Mo2CuNiAl8 in P4/mmm, No. 123
functional: r2SCAN
electronic DOS in a window of about ±0.4 eV centered on the Fermi energy: 0.179 states/eV per atom

Mn3IrO in P-4m2, No. 115
functional: PBE
electronic DOS in a window of about ±0.4 eV centered on the Fermi energy: 0.638 states/eV per atom
degree of spin polarisation around EF: -3.29 %
largest on-site spin moment: 3.567 Bohr magnetons

GeMoO5 in Pmn21, -1.5% uniaxial strain along [010]
functional: LDA
electronic DOS in a window of about ±0.4 eV centered on the Fermi energy: 0.138 states/eV per atom

Hf4ZrNbN6 in P3m1, No. 156
functional: PBE
electronic DOS in a window of about ±0.4 eV centered on the Fermi energy: 0.329 states/eV per atom

ZrNb5CN5 in P4mm
functional: PBEsol
electronic DOS in a window of about ±0.4 eV centered on the Fermi energy: 0.449 states/eV per atom

KCo2Zn9 in P6/mmm, No. 191, at 9 gigapascals
functional: r2SCAN
electronic DOS in a window of about ±0.4 eV centered on the Fermi energy: 0.613 states/eV per atom

NbSn2 in Fddd, No. 70, +1% axial strain in the [010] direction
functional: PBE
electronic DOS in a window of about ±0.4 eV centered on the Fermi energy: 0.507 states/eV per atom

HfNbO4 in Pmmn, No. 59
functional: r2SCAN
remark: doubtful
electronic DOS in a window of about ±0.4 eV centered on the Fermi energy: 0.508 states/eV per atom

D023 MnPd3 in I4/mmm, No. 139, alternating spin-up and spin-down (110) planes
functional: PBE
remark: doubtful
electronic DOS in a window of about ±0.4 eV centered on the Fermi energy: 0.770 states/eV per atom

Ta3VC4 in P2_1/m, No. 11
functional: PBEsol
electronic DOS in a window of about ±0.4 eV centered on the Fermi energy: 0.381 states/eV per atom

CuMnO2 in P4/mmm, No. 123, at 6 gigapascals
functional: PBE
electronic DOS in a window of about ±0.4 eV centered on the Fermi energy: 0.427 states/eV per atom
largest on-site spin moment: 4.086 Bohr magnetons
expt.: CuMnO2 (triclinic, magnetically ordered, P-1) at ambient pressure: ordered moment 3.05 μB (powder, for Mn, earlier neutron diffraction)

K2TlInO2Se2 in Pmm2, +2.4% shear strain between [100] and [001]
functional: rev-vdW-DF2
electronic DOS in a window of about ±0.4 eV centered on the Fermi energy: 0.214 states/eV per atom

PtNi3Si8 in Cmmm, No. 65
functional: r2SCAN
electronic DOS in a window of about ±0.4 eV centered on the Fermi energy: 0.272 states/eV per atom

HfMo2SnS8 in C2/m
functional: PBE
electronic DOS in a window of about ±0.4 eV centered on the Fermi energy: 0.506 states/eV per atom

TaW2MoS8 in P-6m2
functional: GFN1-xTB (tight binding)
electronic DOS in a window of about ±0.4 eV centered on the Fermi energy: 0.236 states/eV per atom
Hill shear modulus: 28.82 GPa
modulus of elasticity (Hill average): 74.60 GPa
stiffness matrix element C11: 176.6 GPa
stiffness matrix element C12: 43.56 GPa
stiffness matrix element C13: 13.81 GPa

PbSiGe2 in P-4m2, -3% uniaxial strain along [110]
functional: revPBE
electronic DOS in a window of about ±0.4 eV centered on the Fermi energy: 0.125 states/eV per atom

YTaFe4 in P-6m2, No. 187, in the ferromagnetic phase
functional: LDA
electronic DOS in a window of about ±0.4 eV centered on the Fermi energy: 1.167 states/eV per atom
degree of spin polarisation around EF: -11.12 %
largest on-site spin moment: 1.684 Bohr magnetons

Cu3Ti4O12 in Im-3, No. 204, lattice fixed to that of Cu3Sn4O12
functional: PBEsol
electronic DOS in a window of about ±0.4 eV centered on the Fermi energy: 0.350 states/eV per atom

SrZn2 in Imma, No. 74, lattice fixed to that of LaZn2
functional: SCAN
electronic DOS in a window of about ±0.4 eV centered on the Fermi energy: 0.521 states/eV per atom

ordered Hf0.25Zr0.75S2 in P4/mmm, No. 123, at 5 gigapascals
functional: r2SCAN
electronic DOS in a window of about ±0.4 eV centered on the Fermi energy: 0.142 states/eV per atom

WReTe4 in P2_1/m, No. 11, at 6 gigapascals
functional: LDA
electronic DOS in a window of about ±0.4 eV centered on the Fermi energy: 0.420 states/eV per atom

Sc4Co7Ge6 in Im-3m, No. 229, +0.8% axial strain in the [111] direction
functional: LDA
electronic DOS in a window of about ±0.4 eV centered on the Fermi energy: 0.593 states/eV per atom
E_strain: 0.742 meV/atom
axial stress under uniaxial loading (tensile positive): 2.205 GPa

Cu6STe5 in Pmm2, +1% biaxial strain in the (001) plane
functional: PBE+D3(BJ)
electronic DOS in a window of about ±0.4 eV centered on the Fermi energy: 0.503 states/eV per atom
E_strain: 0.914 meV/atom
half-trace of the in-plane stress tensor (compression negative): 0.658 GPa

NaMg14V in P-6m2, No. 187, -0.8% biaxial strain parallel to (0001)
functional: PBEsol
electronic DOS in a window of about ±0.4 eV centered on the Fermi energy: 0.519 states/eV per atom
degree of spin polarisation around EF: 11.45 %
largest on-site spin moment: 2.549 Bohr magnetons
E_strain: 0.845 meV/atom
half-trace of the in-plane stress tensor (compression negative): -0.708 GPa